At the HSE level, BaPO3 in R3m shows an average volume per atom of 25.6 Å³ per atom.
At the GGA-PBEsol level, rock salt caesium iodide shows an average volume per atom of 55.9 Å³ per atom. In experiments on CsI (Pm-3m), the volume is 47.62 Å³/atom (diffraction).
According to r²SCAN, CoPt2Ni2 in I4mm has an average volume per atom of 12.7 Å³ per atom.
At the HSE level, zircon scandium orthovanadate shows an average volume per atom of 11.7 Å³ per atom. Experiment gives it a volume of 11.79 Å³/atom (296 K, diffraction).
At the PET-MAD-S 1.6 (machine-learned potential) level, AlSe in Fm-3m shows an average volume per atom of 19.7 Å³ per atom.
According to MS-B86bl, SnGe5 in P3m1 (at 3 GPa) has an average volume per atom of 24.0 Å³ per atom.
At the r²SCAN level, beryllium dihydride (BeH2) in I-42d (-1.2% strain applied along the [100] axis) shows an average volume per atom of 8.0 Å³ per atom. As measured, unstrained BeH2 (Ibam) has a volume of 8.09 Å³/atom (diffraction).
According to optB88-vdW, CsY2TlSe4 in P-6m2 (-1% uniaxial strain along [0001]) has an average volume per atom of 30.5 Å³ per atom.
At the r2SCAN+rVV10 level, Co2FeAl in Fm-3m (biaxial ε∥ = -2%, (001) plane) shows an average volume per atom of 11.0 Å³ per atom.
According to r2SCAN+D4+SOC, Rb2Li2TeSe in Imma (+2% uniaxial strain along [001]) has an average volume per atom of 29.7 Å³ per atom.
At the r²SCAN level, LiCu2SbS4 in I-4 shows an average volume per atom of 19.9 Å³ per atom.
At the r²SCAN level, ZrTi2N in C2/m shows an average volume per atom of 15.1 Å³ per atom.
According to SCAN, Ta2V2CN3 in P3m1 has an average volume per atom of 9.8 Å³ per atom.
At the r2SCAN+SOC level, Nb2WCN2 in Amm2 shows an average volume per atom of 10.8 Å³ per atom.
According to GGA-PBEsol, ZrIr2Zn in Fm-3m has an average volume per atom of 15.4 Å³ per atom.
At the r²SCAN level, Mg3ZnS2SeTe in Pm shows an average volume per atom of 25.1 Å³ per atom.
According to r²SCAN, K2CdTe2 in Ibam has an average volume per atom of 38.5 Å³ per atom.
According to r²SCAN, TiAgAl2 in P-6m2 has an average volume per atom of 16.3 Å³ per atom.
According to optB88-vdW, NiSn in P213 has an average volume per atom of 16.8 Å³ per atom. As measured, NiSn (P63/mmc) has a volume of 18.18 Å³/atom (diffraction).
At the HSEsol level, Ta2Ru in I4/mmm shows an average volume per atom of 16.1 Å³ per atom.
According to Stillinger-Weber (force field), Cd2HgZnSe4 in Cm (biaxial ε∥ = +1.6%, (001) plane) has an average volume per atom of 27.0 Å³ per atom.
At the B3LYP level, Ga3AlNAs3 in Pm shows an average volume per atom of 20.0 Å³ per atom.
At the LDA level, Ru2Co3Ag in P4/mmm shows an average volume per atom of 11.9 Å³ per atom.
At the r²SCAN level, AgCuAl in Fmmm shows an average volume per atom of 15.4 Å³ per atom.
According to SevenNet-0 (machine-learned potential), NaRhF6 in R-3 (biaxial ε∥ = -1.6%, (0001) plane) (remark: doubtful: it relaxed to a cell whose proportions differ from the given one's by over 8%) has an average volume per atom of 15.6 Å³ per atom.
At the HSE level, Fe4Al3 in I4/mmm shows an average volume per atom of 13.3 Å³ per atom.
According to GGA-PBEsol, Hg2Mg2Se3Te in P-4m2 (biaxial ε∥ = -1.6%, (100) plane) has an average volume per atom of 28.4 Å³ per atom.
At the r²SCAN level, Mg3Zn3SnO8 in C2/m shows an average volume per atom of 10.5 Å³ per atom.
At the HSE12 level, Ag3PdNi in P2/m (under an applied pressure of 16 GPa) (remark: doubtful) shows an average volume per atom of 14.4 Å³ per atom.
At the PET-OMAD-S (machine-learned potential) level, HgBr3 in C2 (remark: doubtful: it relaxed to a cell whose proportions differ from the given one's by over 8%) shows an average volume per atom of 34.8 Å³ per atom.
At the HSE level, K2ThPbSeS3 in Pm shows an average volume per atom of 29.5 Å³ per atom.
At the mBEEF level, CdAl4P4Te in R3m shows an average volume per atom of 22.6 Å³ per atom.